[r²SCAN+rVV10] Bi4O5I2 [P2_1/c, No. 14]: theoretical band gap = 2.7 eV [measured: Bi4O5I2 (monoclinic, P21): optical gap = 2.18 eV (previously reported value)]
[G0W0 with spin-orbit coupling] argutite (GeO2): theoretical band gap = 4.4 eV [measured: band gap = 4.68 eV (rutile)]
[hybrid DFT (HSE06)] Zn3Ta2O8 [C2/c, No. 15]: theoretical band gap = 5.5 eV [measured: band gap = 4.5 eV (powder, UV-Vis diffuse reflectance)]
[hybrid DFT (HSE06)] Ba2SmInSe5 [Cmc21] (remark: 4f levels left out): theoretical band gap = 2.0 eV
[DFT (r2SCAN)] Rb2CoF4 [I4/mmm, No. 139]: theoretical band gap = 1.9 eV
[r²SCAN+U] huntite-type CeFe3(BO3)4: theoretical band gap = 0.8 eV
[TASK] Cu2B2TeS3 [C2, No. 5]: theoretical band gap = 1.8 eV
[hybrid DFT (HSE06)] In2MoO6 [P4_2/mnm, No. 136]: theoretical band gap = 2.4 eV
[hybrid DFT (HSE06)] Ag2FeGeS4 [Pmn21]: theoretical band gap = 2.2 eV
[hybrid DFT (HSE06)] Ca4MgZn(AsO4)4·4H2O [P-1, No. 2]: theoretical band gap = 5.8 eV
[DFT (r2SCAN)] Nb5GeB2 [I4/mcm, No. 140]: theoretical band gap = 0.0 eV
[DD-r²SCANH with spin-orbit coupling] Bi2O2S [I4/mmm]: theoretical band gap = 1.4 eV